First-principles data

revPBE+D3(BJ) run on In2Al3P2As3 [#44] finished: heat of formation = -0.3 eV/atom
r²SCAN+rVV10 run on HfNbCN [#160] (remark: doubtful: it includes the strain energy of another functional's geometry) finished: heat of formation = -1.3 eV/atom
DFT-LDA run on Na2ZnS2 [#72] finished: heat of formation = -1.1 eV/atom
PBE+U run on Ni2V2Ta2O9 [#165] finished: heat of formation = -2.5 eV/atom
GGA-PBE run on rutile MoO2 finished: heat of formation = -1.9 eV/atom [experiment: formation enthalpy = -130 kcal/mol (tetragonal, TiO2 type, 298 K)]
GGA-PBE run on Nb2CrFeCo8 [#186] finished: heat of formation = 0.0 eV/atom
DFT-LDA run on SnZr2CGe2 [P3m1] finished: heat of formation = 0.2 eV/atom
GGA-PBE run on 4H-ZnS [#186], initial space group P63mc, form 2 (remark: doubtful: it includes the strain energy of another functional's geometry) finished: heat of formation = -0.8 eV/atom [experiment: ZnS (zinc blende, F-43m): formation enthalpy = -49.2 kcal/mol (298 K)]
PET-OMat-S (machine-learned potential) run on GaAl2AsSb2 [#156] finished: heat of formation = -0.2 eV/atom
MACE-MPA-0 (machine-learned potential) run on Al6P5As [#156] finished: heat of formation = -0.6 eV/atom
PET-OMat-S (machine-learned potential) run on GaAlNAs [#160] finished: heat of formation = -0.3 eV/atom
optB88-vdW run on Ru4GeSi3 [#146] finished: heat of formation = -0.4 eV/atom
GGA-PBE run on Ag3SI [#155] finished: heat of formation = -0.1 eV/atom
SevenNet-l3i5 (machine-learned potential) run on FeB-type TiSi [#62] finished: heat of formation = -0.8 eV/atom [experiment: formation enthalpy = -39.2 kcal/mol, or -0.85 eV/atom (298 K)]
GGA-PBE run on HfZr3Se8 [#47] finished: heat of formation = -1.0 eV/atom
DFT-LDA run on VN [#194], P63/mmc starting geometry (remark: doubtful: it includes the strain energy of another functional's geometry) finished: heat of formation = -1.6 eV/atom [experiment: VN (Fm-3m): formation enthalpy = -220 kJ/mol]
rSCAN run on KRbCo2F6 [Fm-3m] (remark: doubtful: it includes the strain energy of another functional's geometry) finished: heat of formation = -2.5 eV/atom
GGA-PBE run on GaVO4 [Cmmm] finished: heat of formation = -2.0 eV/atom
r²SCAN run on LiMoP2O8 [P21/c] (remark: doubtful: it includes the strain energy of another functional's geometry) finished: heat of formation = -2.2 eV/atom
PET-MAD-S 1.6 (machine-learned potential) run on fluorite CdF2 finished: heat of formation = -2.5 eV/atom [experiment: formation enthalpy = -690 kJ/mol (298 K)]
GGA-PBE run on YTaO4 [#115] finished: heat of formation = -3.1 eV/atom [experiment: YTaO4 (M' monoclinic, P2/c): formation enthalpy = -2067 kJ/mol, or -3.571 eV/atom (powder, 298 K, oxide melt solution calorimetry with literature oxide enthalpies)]
r²SCAN run on TiMo2NbSi4 [#25] finished: heat of formation = -0.3 eV/atom
GGA-PBE run on Cu6PbGa [#25] (remark: doubtful: it includes the strain energy of another functional's geometry) finished: heat of formation = 0.1 eV/atom
GGA-PBE run on Y3ZrFe14B6 [#191] finished: heat of formation = -0.3 eV/atom
PET-OMat-S (machine-learned potential) run on L10 NiFe finished: heat of formation = -0.1 eV/atom
GGA-PBE run on Cu3In3Sn2 [#99] finished: heat of formation = 0.1 eV/atom
DFT-LDA run on LiNbO3-type ZnTiO3 [#161] (remark: doubtful: it includes the strain energy of another functional's geometry) finished: heat of formation = -2.7 eV/atom [experiment: ZnTiO3 (R-3): formation enthalpy = -309.1 kcal/mol, or -2.681 eV/atom (298 K)]
GGA-PBE run on NaLiZr4O8 [#216] finished: heat of formation = -2.9 eV/atom
GGA-PBE run on InAlN2 [#187] finished: heat of formation = -0.3 eV/atom
r²SCAN run on K2PbSnF6 [#123] finished: heat of formation = -2.6 eV/atom
GGA-PBE run on In2AuAlSb4 [#115] finished: heat of formation = 0.0 eV/atom
SevenNet-l3i5 (machine-learned potential) run on GeSi11 [#156] finished: heat of formation = 0.0 eV/atom